According to HSE06@PBE, beta-InSe (-4.5% biaxial strain in the (0001) plane) has a calculated band-gap energy of 1.79 eV. Measurements on unstrained InSe (P63/mmc) find a band gap of 1.34 eV (12 K, photoluminescence).
At the PBE+D3(BJ) level, Mo3ReS8 in P-6m2 (-3% biaxial strain in the (0001) plane) shows a net spin moment of 0.00 μ_B/atom.
According to revPBE, InNaPCl in No. 187 has a N(E) within ~0.2 eV of E_F of 1.227 states/eV per atom and a mean magnitude of the group velocity on the Fermi surface of 1.886 10⁵ m/s.
According to GGA-PBE, hexagonal MgB2 (at 3 GPa) has a resistivity–mean free path product in the basal plane of 8.356 10⁻¹⁶ Ω m² and a ρλ along the c-axis of 10.30 10⁻¹⁶ Ω m².
According to PET-OMat-S (machine-learned potential), ScYSi2O7 in No. 5 (-1.5% biaxial strain in the (001) plane) has an energy relative to the unstrained structure of 3.768 meV per atom and an average of the two in-plane principal stresses (tension taken as positive) of -3.249 GPa.
At the GGA-PBE level, YLuO3 in P3m1 (-2% biaxial strain in the (0001) plane) shows an atomic volume of 13.2 Å³ per atom.
At the PBE+D3(BJ) level, 2H-PbI2 in No. 164 (-2.25% biaxial strain in the (0001) plane) shows an atomic volume of 40.9 Å³ per atom. In the lab, unstrained PbI2 (P-3m1) shows a volume of 41.79 Å³/atom (diffraction).
According to GGA-PBEsol, Mg2HfSiO6 in R3 (-1.2% uniaxial strain along [0001]) has a calculated band-gap energy of 4.74 eV.